Calculated properties

Crystal; Space group; Case; Theory; Remark; Result; lab value
Na₂VTeO₆; R3; -; r2SCAN meta-GGA; -; largest spin moment on one atom 0.950 μB; -
CrAl₂N₃; Pmmn; -; r2SCAN meta-GGA; not the ground state; largest spin moment on one atom 2.826 μB; -
CdVO₃; Cmcm; -; r2SCAN+rVV10; -; largest spin moment on one atom 1.015 μB; -
W₃VSe₈; P3m1; -; HSEsol; -; largest spin moment on one atom 1.141 μB; -
NaLiFe₂F₇; Imma; -; PBE+U; -; largest spin moment on one atom 4.420 μB; -
BaMnSb₂; I4/mmm; (001) biaxial strain, ε = -1%; DFT (PBE); -; "largest spin moment on one atom 3.757 μB; energy relative to the unstrained cell 1.502 meV/atom; mean in-plane stress, positive in tension -0.802 GPa"; BaMnSb2 (I4/mmm): ordered moment = 3.95 μB (for Mn, at 4 K, by neutron diffraction, on a single crystal)
PbFe₂O₄; Cc; shear strain of +1.5% between the [010] and [001] directions; DFT-LDA; -; largest spin moment on one atom 3.695 μB; -
Ag₂ZnNiF₇; Imma; -; PBE+U; -; largest spin moment on one atom 1.840 μB; -
Ba₃SrV₄O₁₂; Pmmm; -; r2SCAN meta-GGA; -; largest spin moment on one atom 1.130 μB; -
CrF2; P21/c; +2.4% biaxial strain in the (100) plane; PBE+D3(BJ); -; "largest spin moment on one atom 3.079 μB; energy relative to the unstrained cell 4.264 meV/atom; mean in-plane stress, positive in tension 2.305 GPa"; CrF2 (P21/c): ordered moment = 3.6 μB (for Cr, give or take 0.2, at 1.9 K, by neutron diffraction, on a powder)
Nd₂NiO₄; I4/mmm; -; PBE+U; not the ground state; largest spin moment on one atom 2.863 μB; Nd2NiO4 (low-temperature tetragonal (LTT) Ruddlesden-Popper, P42/ncm): ordered moment = 3.2 μB (powder, for Nd, 1.5 K, earlier experiment)
Ba₂NdSbO₆; R3̄; -2.4% [0001] uniaxial strain; DFT (PBEsol); doubtful: the run may have ended in a false, metastable or unconverged electronic or spin state; "largest spin moment on one atom 2.806 μB; energy relative to the unstrained cell 20.32 meV/atom; uniaxial stress, positive in tension -3.792 GPa"; -
T-phase BiFeO₃; -; at p = 2 GPa; r2SCAN+rVV10; -; largest spin moment on one atom 3.924 μB; BiFeO3 (perovskite, R3c) at ambient pressure: ordered moment = 3.7 μB (for Fe, neutron diffraction)
LaCrO₃; R3̄c; -; PW91; -; largest spin moment on one atom 2.503 μB; LaCrO3 (Pnma): ordered moment = 2.45 μB (for Cr, 4.2 K)
PbMnS₃; P6₃mc; -; DFT (PBE); -; largest spin moment on one atom 2.748 μB; -
SbFeS3; R3c; -; DFT (PBE); doubtful; largest spin moment on one atom 0.806 μB; -